Simulation summary

With DFT (PBEsol), we obtain for Ti2HfC3 (I4/mmm) an enthalpy of formation of -0.90 eV/atom. With DFT (PBEsol), we obtain for B3N2As (I-4m2) (-2% [100] uniaxial strain) a lowest zone-center optical phonon frequency (negative if imaginary) of 253.2 1/cm, a Tr(κ_L)/3 at 300 K of 124.6 W m-1 K-1, a κ_ph(300 K) perpendicular to the c axis of 154.8 W m-1 K-1 and an orientation-averaged phonon thermal conductivity at 300 K for isotopically pure material of 129.5 W m-1 K-1. In the lab, Pd2BaAs2 (I4/mmm) shows a = 4.486, c = 10.315 Å (high-temperature form, ThCr2Si2 type). With DFT (PBEsol), we obtain for ThCr2Si2-type Pd2BaAs2 a cell length a of 4.445 Å, a unit cell dimension c of 10.41 Å, a mass density of 8.071 g/cm^3 and a ⟨d_NN⟩ of 2.724 Å. With r2SCAN meta-GGA, we obtain for yttrium phosphide (Fm-3m) (remark: doubtful) an EPC constant λ of 0.086 and an electron mean free path at 300 K of 33.59 nm. Calculations on delafossite CuYO2 (R-3m) with r2SCAN meta-GGA (remark: doubtful: it includes the strain energy of another functional's geometry) yield an enthalpy of formation of -2.64 eV/atom. In experiments on AgLu (Pm-3m), the band gap is 0 eV (B2 (CsCl type), a metal, no gap). Calculations on CsCl-type AgLu with r2SCAN meta-GGA yield a theoretical E_g of 0.00 eV. As measured, unstrained GaAs (F-43m) has a volume of 22.59 Å³/atom (diffraction). Calculations on ZB gallium arsenide (under biaxial strain of -3% in the (001) plane) with r²SCAN+D3(BJ) yield a V/N of 21.8 Å³/atom. With DFT (PBEsol), we obtain for NaP3 (R-3m) (remark: without LO-TO splitting) a highest-frequency Γ mode without LO–TO splitting of 744 1/cm.